Crystal & Symmetry & Functional & Result & measured \\
\hline
orthorhombic OF₂ & Aea2 & PBE0 & theoretical E_g^dir 7.14 eV; ρ_calc 1.46 g/cc; energy relative to the most stable decomposition products 75 meV atom⁻¹ & - \\
tetragonal cesium aluminum tantalum oxide CsAl₂TaO₆ & I4₁/a & HSE06 & theoretical E_g^dir 5.44 eV; ρ_calc 4.04 g/cc; energy relative to the most stable decomposition products 58 meV atom⁻¹ & - \\
orthorhombic ZnGeAs₂ & Pmc2₁ & HSE06 & theoretical E_g^dir 0.44 eV & ZnGeAs2 (I-42d): band gap = 1.15 eV \\
cubic gadolinium indium oxide GdIn₃O₆ & Ia3̄ & HSE06 & theoretical E_g^dir 3.00 eV; theoretical electronic band gap E_g with SOC included 2.98 eV & - \\
orthorhombic cesium gold silicide Cs₃AuSi₄ & Pmmn & HSE06 & theoretical E_g^dir 1.46 eV; theoretical electronic band gap E_g with SOC included 1.23 eV; ρ_calc 4.11 g/cc; energy relative to the most stable decomposition products -33 meV atom⁻¹ & - \\
IrSiSe & P21/c & HSE06 & theoretical E_g^dir 1.74 eV; theoretical electronic band gap E_g with SOC included 1.59 eV & - \\
triclinic cesium chromium telluride Cs₂Cr₂Te₃ & P1̄ & HSE06 & theoretical E_g^dir 1.55 eV & - \\
hexagonal cesium chloride CsCl₃ & P6₃/mmc & HSE06+D3 & theoretical E_g^dir 3.54 eV; theoretical electronic band gap E_g with SOC included 3.53 eV; ρ_calc 3.35 g/cc; energy relative to the most stable decomposition products 78 meV atom⁻¹ & - \\
monoclinic Bi(OH)Te·2H₂O & Cm & HSE06 & theoretical E_g^dir 1.97 eV & - \\
triclinic ordered CuIn₀.₅Al₀.₅Se₀.₅S₁.₅ & P1 & HSE06 & theoretical E_g^dir 1.91 eV & - \\
Ge7Se & Cmcm & HSE06 & theoretical E_g^dir 0.11 eV; ρ_calc 5.08 g/cc; energy relative to the most stable decomposition products 30 meV atom⁻¹ & - \\
CoSc(BO3)2 & R-3 & r2SCAN & theoretical E_g^dir 2.10 eV & - \\
orthorhombic Be₃Se₂S & Cmc2₁ & HSE06 & theoretical E_g^dir 4.23 eV; theoretical electronic band gap E_g with SOC included 4.11 eV; ρ_calc 3.73 g/cc; energy relative to the most stable decomposition products 14 meV atom⁻¹ & - \\
triclinic SiPO₃N & P1 & r2SCAN & theoretical E_g^dir 5.93 eV & - \\
orthorhombic Cs₂WO₆Te & Pnma & HSE06 & theoretical E_g^dir 4.73 eV; theoretical electronic band gap E_g with SOC included 4.65 eV; ρ_calc 5.41 g/cc; energy relative to the most stable decomposition products 52 meV atom⁻¹ & - \\
trigonal Cu₂RbPSe₄ & P3₁21 & HSE06 & theoretical E_g^dir 1.98 eV; theoretical electronic band gap E_g with SOC included 1.92 eV & - \\
rock-salt AgF & - & HSEsol & theoretical E_g^dir 2.90 eV; ρ_calc 7.18 g/cc; energy relative to the most stable decomposition products 10 meV atom⁻¹ & smallest direct gap = 4.63 eV (single crystal, direct transition at zone centre), density = 7.076 g/cm³ (rock salt (B1)) \\
Be3As2 & Ia-3 & HSE06 & theoretical E_g^dir 1.26 eV & - \\
tetragonal ordered Cd₀.₅Zn₀.₅Se & P4̄m2 & HSE06 & theoretical E_g^dir 1.77 eV; theoretical electronic band gap E_g with SOC included 1.63 eV; ρ_calc 5.38 g/cc; energy relative to the most stable decomposition products 14 meV atom⁻¹ & Cd0.5Zn0.5Se (alloy, F-43m): band gap = 2.1 eV (experimental value quoted from Adachi's 2009 compilation) \\
MoSBr & F-43m & HSE06 & theoretical E_g^dir 1.80 eV & - \\
Ag3NOF8 & P4/n & HSE06 & theoretical E_g^dir 1.52 eV & - \\
tetragonal ordered PtSe₀.₅S₀.₅ & P4̄m2 & HSE06 & theoretical E_g^dir 1.47 eV & - \\
orthorhombic AlZn₃PS₃ & Amm2 & r2SCAN & theoretical E_g^dir 2.50 eV & - \\
rhombohedral lithium scandium titanium oxide LiScTi₂O₆ & R3 & HSE06 & theoretical E_g^dir 5.03 eV & - \\